Simulation summary

Task: estimate the optB88-vdW//rev-vdW-DF2 result for A15 trimolybdenum silicide.
Answer: E_form -0.25 eV atom⁻¹
Experimentally, it has a formation enthalpy of -113 kJ/mol, or -0.293 eV/atom.

Task: estimate the rev-vdW-DF2 result for Nb3B4 [Immm] (remark: not checked against measurements).
Answer: E_form -0.79 eV atom⁻¹

Q: What does rev-vdW-DF2 give for C40 VSi2 [P6222]?
A: The E_form is -0.44 eV atom⁻¹.
Measurements on VSi2 (P6222) find a formation enthalpy of -30 kcal/mol (298 K).

Q: What does rev-vdW-DF2 give for Nb7P4 [C2/m] (remark: not checked against measurements)?
A: The E_form (from solid Nb and black phosphorus) is -0.90 eV atom⁻¹.

Q: What does r2SCAN+rVV10//rev-vdW-DF2 give for orthorhombic PtSi [Pnma]?
A: The E_form is -0.68 eV atom⁻¹.
In the lab, it shows a formation enthalpy of -120 kJ/mol (298.15 K).

Q: What does PBEsol on rescaled r2SCAN geometries give for titanium aluminide (TiAl) [P4/mmm] (remark: run without spin, though r2SCAN would give the crystal moments)?
A: The E_form is -0.41 eV atom⁻¹.
Experiment gives TiAl (L10 (γ), P4/mmm) a formation enthalpy of -75.3 kJ/mol (298 K).

Task: estimate the optB88-vdW//rev-vdW-DF2 result for dinickel boride (Ni2B) [I4/mcm] (remark: not checked against measurements).
Answer: E_form -0.24 eV atom⁻¹
As measured, it has a formation enthalpy of -63.8 kJ/mol (tetragonal, 298 K).

Q: What does PBEsol on rescaled r2SCAN geometries give for trinickel silicide (Ni3Si) [Pm-3m]?
A: The E_form is -0.53 eV atom⁻¹.
In experiments on it, the formation enthalpy is -35.5 kcal/mol (β', cubic).

Q: What does r²SCAN give for hafnium nitride (HfN) [Fm-3m]?
A: The E_form is -1.88 eV atom⁻¹.
In the lab, it shows a formation enthalpy of -88.2 kcal/mol (B1, 298 K).

Q: What does RPBE//rev-vdW-DF2 give for divanadium phosphide (V2P) [Pnma] (remark: not checked against measurements)?
A: The E_form (from solid V and black phosphorus) is -0.79 eV atom⁻¹.

Task: estimate the r2SCAN+rVV10//rev-vdW-DF2 result for V8N [P42/mnm] (remark: not checked against measurements).
Answer: E_form -0.40 eV atom⁻¹

Task: estimate the optB88-vdW//rev-vdW-DF2 result for Nb5B6 [Cmmm] (remark: not checked against measurements).
Answer: E_form -0.74 eV atom⁻¹

Q: What does RPBE//rev-vdW-DF2 give for cubic nickel diphosphide [Pa-3] (remark: not checked against measurements)?
A: The E_form (from solid Ni and black phosphorus) is -0.37 eV atom⁻¹.

Q: What does optB88-vdW//rev-vdW-DF2 give for iridium trifluoride (IrF3) [R-3c] (remark: not checked against measurements)?
A: The E_form is -1.45 eV atom⁻¹.
Experiment gives IrF3 (R-3c) a formation enthalpy of -1013 kJ/mol for Ir2F6 (0 K).

Task: estimate the r2SCAN+rVV10//rev-vdW-DF2 result for zirconium diphosphide (ZrP2) [Pnma] (remark: not checked against measurements).
Answer: E_form (from solid Zr and black phosphorus) -1.12 eV atom⁻¹

Task: estimate the r²SCAN result for iridium oxide (IrO2) [P42/mnm].
Answer: E_form -0.89 eV atom⁻¹
Experimentally, it has a formation enthalpy of -241.5 kJ/mol (298 K).

Task: estimate the PBEsol on rescaled r2SCAN geometries result for iridium monosilicide (IrSi) [Pnma].
Answer: E_form -0.74 eV atom⁻¹
Measurements on it find a formation enthalpy of -129 kJ/mol.

Q: What does optB88-vdW//rev-vdW-DF2 give for Ti7P4 [C2/m] (remark: not checked against measurements)?
A: The E_form (from solid Ti and black phosphorus) is -1.14 eV atom⁻¹.

Task: estimate the r2SCAN+rVV10//rev-vdW-DF2 result for B20 cobalt monosilicide.
Answer: E_form -0.51 eV atom⁻¹
As measured, it has a formation enthalpy of -100 kJ/mol (298 K).

Q: What does rev-vdW-DF2 give for W17O47 [P2/m] (remark: not checked against measurements; open d shells are described poorly without a U)?
A: The E_form is -2.27 eV atom⁻¹.

Q: What does rev-vdW-DF2 give for ruthenium sesquisilicide (Ru2Si3) [Pbcn]?
A: The E_form is -0.58 eV atom⁻¹.

Task: estimate the RPBE//rev-vdW-DF2 result for cubic Laves phase ScAl2.
Answer: E_form -0.48 eV atom⁻¹
Measurements on it find a formation enthalpy of -141.6 kJ/mol (reaction calorimetry).

Q: What does optB88-vdW//rev-vdW-DF2 give for Co3Si [P63/mmc]?
A: The E_form is -0.21 eV atom⁻¹.

Q: What does optB88-vdW//rev-vdW-DF2 give for scandium chloride (ScCl3) [R-3] (remark: not checked against measurements; has imaginary modes)?
A: The E_form is -2.41 eV atom⁻¹.
As measured, it has a formation enthalpy of -220.8 kcal/mol (298 K).